Calculated properties

* MgFe3O2(PO4)2 [C2]: r2SCAN+U max. atomic moment 3.96 Bohr magnetons, saturation magnetic polarisation J$_s$ 0.00 T, magnetic energy difference ΔE = E$_{other}$ − E$_{FM}$ (lowest-energy other order) -66 meV per magnetic atom
* Pt$_4$Si$_3$P$_2$S$_3$ [#146]: HSE total magnetic moment per atom 0.00 μ_B/atom
* LaRuSn [#62]: r²SCAN total magnetic moment per atom 0.00 μ_B/atom
* Nb$_4$MoRu$_3$ [#229]: GGA-PBE bulk modulus B 233 GPa
* cubic K2LiAlF6 [Fm-3m]: r²SCAN r2SCAN high-frequency relative permittivity 2.03
* Li2CdCl4 [Cmmm]: r2SCAN+rVV10 enthalpy of formation -1.81 eV/atom
* Dy$_4$Os$_7$Sn$_6$ [#229]: r²SCAN enthalpy of formation -0.21 eV/atom
* ZnAl$_2$Te$_4$ [#121]: r2SCAN+rVV10 mass density 4.93 g/cm³, E$_{coh}$ 3.29 eV/atom [experiment: ZnAl2Te4 (phase not stated): density = 4.95 g/cm³ (structure assignment uncertain)]
* Ir$_3$Se$_5$Br [#8]: HSE calculated smallest direct band-gap energy E$_g$,dir 1.34 eV
* HfOCl2F [P42/mmc]: r²SCAN total magnetic moment per atom 0.20 μ_B/atom
* KCeO$_2$ [#166]: r²SCAN mass density 4.89 g/cm³, energy relative to the most stable decomposition products -16 meV atom⁻¹, E$_{coh}$ 5.50 eV/atom
* CaAlF$_5$ [#20]: GGA-PBE mass density 2.95 g/cm³, energy relative to the most stable decomposition products 32 meV atom⁻¹, E$_{coh}$ 5.27 eV/atom
* gamma-MnO2 [C2/m]: r2SCAN+U enthalpy of formation -1.83 eV/atom [experiment: MnO2 (pyrolusite, β, P42/mnm): formation enthalpy = -520.03 kJ/mol]
* RbTlCa$_2$F$_6$ [#225]: DD-r2SCANH with spin-orbit coupling calculated band gap E$_g$ 8.47 eV
* RbPb$_2$ [#74]: r²SCAN enthalpy of formation -0.25 eV/atom
* Ba$_3$Ti$_2$O$_6$ [#139]: r²SCAN mass density 5.80 g/cm³, energy relative to the most stable decomposition products 48 meV atom⁻¹, E$_{coh}$ 6.05 eV/atom, DOS(E$_F$) 0.29 per eV per atom
* Mn$_2$Os$_2$Al [#139]: r²SCAN enthalpy of formation -0.23 eV/atom
* rocksalt GdN: GGA-PBE G 104 GPa, Young's modulus E 253 GPa
* Sc4Mn4Si7 [I4/mmm]: r²SCAN Fermi-level spin polarization magnitude 0.0 %
* anhydrite-type NaClO$_4$: vdW-DF-cx mean atomic volume 13.9 Å³ per atom [experiment: volume = 13.58 Å³/atom (diffraction)]
* LaRuSb [#198]: r²SCAN mass density 7.29 g/cm³, E$_{coh}$ 4.89 eV/atom, DOS(E$_F$) 0.385 per eV per atom
* CrAsTe3 [R3m]: r2SCAN+rVV10 calculated smallest direct band-gap energy E$_g$,dir 0.47 eV
* Na$_2$CrCl$_4$ [#15]: r2SCAN+U+rVV10 mean atomic volume 24.5 Å³ per atom [experiment: Na2CrCl4 (P21/c): volume = 22.69 Å³/atom (diffraction)]
* LaNi$_2$BP$_2$ [#139]: r²SCAN mass density 6.18 g/cm³, energy relative to the most stable decomposition products 167 meV atom⁻¹, E$_{coh}$ 5.15 eV/atom, DOS(E$_F$) 0.24 per eV per atom
* Ba$_2$MnIF$_5$ [#11]: r²SCAN enthalpy of formation -3.41 eV/atom
* V$_2$MoI$_6$ [#162]: r2SCAN+U+rVV10 mass density 5.43 g/cm³
* Th4Ni3Ir [P21/m], no spin: r²SCAN mean atomic volume 22.0 Å³ per atom
* Na2TaNbO6 [R3]: G0W0@r2SCAN calculated minimum direct gap minus fundamental gap from G0W0, excluding exciton binding 0.00 eV
* Ba2LaTaO6 [Fm-3m]: GGA-PBEsol enthalpy of formation -3.14 eV/atom
* Be(NH$_2$)Br [#20]: an optimally tuned hybrid (PBE-based) optimally tuned short-range exact-exchange fraction 47.5 %, spread Ω of the Wannier function used in the optimal tuning 2.14 Å²
* Tm$_3$Pd$_3$Ge$_2$Si [#189]: GGA-PBE enthalpy of formation -0.97 eV/atom
* AlSe [#160], start: r²SCAN: G0W0@r2SCAN G0W0-corrected r2SCAN minimum direct band gap 3.49 eV, direct QP gap minus fundamental QP gap (G_0W_0 from r2SCAN) 1.09 eV